compound, space group, experiment, functional, result
InN (indium nitride), -, "C12 104 GPa (298 K); InN (P63mc): C11 225 GPa (film, grazing-incidence inelastic x-ray scattering), C13 108 GPa (film, grazing-incidence inelastic x-ray scattering), C33 265 GPa (film, grazing-incidence inelastic x-ray scattering)", PET-MAD-S 1.6+D3(BJ) (machine-learned potential), Voigt–Reuss–Hill shear modulus 54.16 GPa; isotropic Young's modulus in the Voigt–Reuss–Hill (VRH) scheme 144.2 GPa; single-crystal elastic constant C11 223.6 GPa; single-crystal elastic constant C12 115.7 GPa; single-crystal elastic constant C13 95.14 GPa; single-crystal elastic constant C33 226.4 GPa
GaN (gallium nitride), -, "shear modulus 123 GPa (isotropic average of measured elastic constants), Young's modulus 305 GPa (hexagonal, Voigt average of measured single-crystal stiffnesses), C11 390 GPa (wurtzite), C12 145 GPa (wurtzite, single crystal, bulk), C13 106 GPa (wurtzite, single crystal, bulk)", DFT (LDA), Voigt–Reuss–Hill shear modulus 111.4 GPa; isotropic Young's modulus in the Voigt–Reuss–Hill (VRH) scheme 281.6 GPa; single-crystal elastic constant C11 360.3 GPa; single-crystal elastic constant C12 135.4 GPa; single-crystal elastic constant C13 98.75 GPa
monoclinic MgZn5O6, Cm, -, rigid-ion Morse (force field), Voigt–Reuss–Hill shear modulus 37.55 GPa; isotropic Young's modulus in the Voigt–Reuss–Hill (VRH) scheme 103.7 GPa; Poisson's ratio (Hill) 0.381; polycrystalline longitudinal sound velocity 6.071 km s⁻¹; transverse sound velocity vt of the polycrystalline aggregate 2.664 km s⁻¹; ΘD (elastic) 394.5 K
trigonal ZnHgS2, P3m1, -, PET-OMat-S (machine-learned potential), Voigt–Reuss–Hill shear modulus 23.48 GPa; isotropic Young's modulus in the Voigt–Reuss–Hill (VRH) scheme 62.05 GPa; single-crystal elastic constant C11 84.35 GPa; single-crystal elastic constant C12 42.33 GPa; single-crystal elastic constant C13 39.31 GPa; single-crystal elastic constant C33 112.9 GPa
hexagonal NaHgP, P63mc, -, PET-MAD-S 1.6 (machine-learned potential), Voigt–Reuss–Hill shear modulus 13.85 GPa; isotropic Young's modulus in the Voigt–Reuss–Hill (VRH) scheme 35.93 GPa; single-crystal elastic constant C11 93.38 GPa; single-crystal elastic constant C12 32.57 GPa; single-crystal elastic constant C13 4.99 GPa; single-crystal elastic constant C33 35.25 GPa
Al2Sc5N7, I-4m2, -, MACE-MPA-0 (machine-learned potential), Voigt–Reuss–Hill shear modulus 47.69 GPa; isotropic Young's modulus in the Voigt–Reuss–Hill (VRH) scheme 129.6 GPa; single-crystal elastic constant C11 263.8 GPa; single-crystal elastic constant C12 105.1 GPa; single-crystal elastic constant C13 137.2 GPa; single-crystal elastic constant C33 148.5 GPa
omeiite (OsAs2), Pnnm, -, DFT (PBE), Voigt–Reuss–Hill shear modulus 119.2 GPa; isotropic Young's modulus in the Voigt–Reuss–Hill (VRH) scheme 288.2 GPa; Poisson's ratio (Hill) 0.209; polycrystalline longitudinal sound velocity 5.472 km s⁻¹; transverse sound velocity vt of the polycrystalline aggregate 3.318 km s⁻¹
rhombohedral In2GaAlSb4, R3m, -, DFT (PBE), Voigt–Reuss–Hill shear modulus 22.68 GPa; isotropic Young's modulus in the Voigt–Reuss–Hill (VRH) scheme 57.46 GPa; single-crystal elastic constant C11 74.17 GPa; single-crystal elastic constant C12 26.51 GPa; single-crystal elastic constant C13 21.58 GPa; single-crystal elastic constant C33 81.71 GPa